| Compound | Symmetry | Theory | Remark | Result | measured |
|---|---|---|---|---|---|
| Rb4PdPtC4 | C2/m | DFT-PBEsol | doubtful | average ε_∞ 6.092; n_avg (long-wavelength limit, mean over directions) 2.468 | - |
| wurtzite CdTe | - | DFT-PBEsol | doubtful | average ε_∞ 9.001; n_avg (long-wavelength limit, mean over directions) 3.000 | CdTe (F-43m): electronic permittivity = 7.21; CdTe (phase not stated): refractive index = 2.84 (visible light, region of no absorption) |
| cubic ZnSe | - | DFT-PBEsol | doubtful | average ε_∞ 7.459; n_avg (long-wavelength limit, mean over directions) 2.731 | electronic permittivity = 5.9 (cubic), refractive index = 2.4 (infrared) |
| Zn2YLaCs2Te6 | C2/m | DFT-PBE | - | average ε_∞ 6.303; n_avg (long-wavelength limit, mean over directions) 2.511 | - |
| Li3PSeS3 | Cm | DFT (LDA) | - | average ε_∞ 4.793; n_avg (long-wavelength limit, mean over directions) 2.189 | - |
| SnAl2CaO6 | R-3 | DFT-PBEsol | - | average ε_∞ 3.214; n_avg (long-wavelength limit, mean over directions) 1.793; optical anisotropy Δn (n_e − n_o) -0.118 | - |
| SnZnMg3SiO8 | R3m | DFT (r2SCAN) | - | average ε_∞ 3.397; n_avg (long-wavelength limit, mean over directions) 1.843; optical anisotropy Δn (n_e − n_o) -0.028 | - |
| SiGeCO2 | C222_1 | PBE+D3(BJ) | - | average ε_∞ 4.386; n_avg (long-wavelength limit, mean over directions) 2.094 | - |